With r2SCAN+D4, we obtain for Ta₄CaO₁₁ [P6₃22] a low-frequency dielectric constant of 36.8. Experimentally, it has a static permittivity of 52.3 (along c, LCR meter).
With PBEsol, we obtain for cubic BAs a low-frequency dielectric constant of 10.0.
With r2SCAN, we obtain for ZnY₂BaO₅ [Pnma] a low-frequency dielectric constant of 19.3. When it is measured, the static permittivity is 15.4 (ceramic, microwave frequency).
With r2SCAN, we obtain for orthorhombic ScPrO₃ a low-frequency dielectric constant of 23.9. When ScPrO3 (Pnma) is measured, the static permittivity is 29 (film, along b, microwave microscopy).